ordered GaP0.25As0.5Sb0.25 (No. 121)
functional: PET-OMAD-S (machine-learned potential)
cell volume per atom: 23.3 Å3/atom

silver indium telluride (No. 166)
functional: PET-OMat-S (machine-learned potential)
cell volume per atom: 27.7 Å3/atom
measured: AgInTe2 (I-42d): volume = 33.02 Å³/atom (diffraction)

WMoAl10 (P312), +2% biaxial strain in the (0001) plane
functional: EAM (force field)
cell volume per atom: 17.4 Å3/atom

ZrNbCN (No. 99), P4mm ordered phase, 17% dissimilar pairs
functional: r²SCAN+D3(BJ)-ATM
formation energy from the elements: -1.23 eV per atom

BiSb3SeTe5 (No. 8), -2.4% isotropic strain within the (100) plane
functional: PBE+D3(BJ)
strain-induced change in total energy: 8.283 meV/atom
half-trace of the in-plane stress tensor (compression negative): -1.815 GPa

TiPbS2Se2 (No. 156), +0.75% isotropic strain within the (0001) plane
functional: rev-vdW-DF2
a: 3.710 Å
lattice constant c: 11.77 Å
mass density: 5.648 g cm⁻³
mean nearest-neighbor separation: 2.620 Å
minimum distance from Ti to its nearest neighbors: 2.468 Å
first-shell Ti bond distance (max.): 2.629 Å

W2CuPt (No. 25)
functional: PET-OMat-S (machine-learned potential)
cell volume per atom: 14.9 Å3/atom

CoNiB2 (No. 38), +1.5% isotropic strain within the (001) plane
functional: PBEsol
first-shell B bond distance (max.): 2.159 Å

CuAu-ordered GaAs0.5P0.5 (No. 115)
functional: PBEsol
a: 3.923 Å
lattice constant c: 5.545 Å
mass density: 4.775 g cm⁻³
mean nearest-neighbor separation: 2.388 Å
minimum distance from As to its nearest neighbors: 2.431 Å
first-shell As bond distance (max.): 2.431 Å

bulk Janus 3R-MoSSe
functional: rev-vdW-DF2
cell volume per atom: 19.4 Å3/atom

ordered CdS0.75Te0.25 (No. 8), at 4 GPa
functional: PBE
theoretical energy band gap: 0.49 eV

GeSnO4 (Cmmm)
functional: GW (G0W0 from LDA)
theoretical lowest direct bandgap: 2.863 eV

niobium nitride (No. 225)
functional: PBE
remark: doubtful
density of electronic states g(E) within roughly 0.2 eV on either side of the Fermi level: 0.452 states/eV per atom

AlB5As6 (No. 187)
functional: PET-OMAD-S+D3(BJ) (machine-learned potential)
cell volume per atom: 18.7 Å3/atom

Fe2MnPt3Ni2 (Pmmm)
functional: PBE
net spin moment: 1.50 μB per atom

wurtzite GaAs (P63mc), +1.5% biaxial strain in the (0001) plane, other dimensions held
functional: GFN1-xTB (tight binding)
remark: without LO-TO splitting
ω_max(Γ): 202 cm^-1
measured: GaAs (P63mc): highest zone-centre phonon = 267 cm⁻¹ (nanostructure, Raman scattering at room temperature)